Calculated properties

- β-quartz GeO2: HSE06@PBE computed band-gap energy 4.86 eV [measured: GeO2 (rutile, P42/mnm): band gap = 4.68 eV (10 K, optical absorption)]
- VSeO4 in P21/c, no spin: PBE0 computed band-gap energy 2.58 eV
- orthorhombic GeSi7 in Amm2: GFN1-xTB (tight binding) computed band-gap energy 0.25 eV
- SrHfO3 in P4/mbm, +0.75% uniaxial strain along [110]: GGA-PBEsol computed band-gap energy 3.60 eV [measured: unstrained SrHfO3 (cubic perovskite, Pm-3m): band gap = 6.1 eV]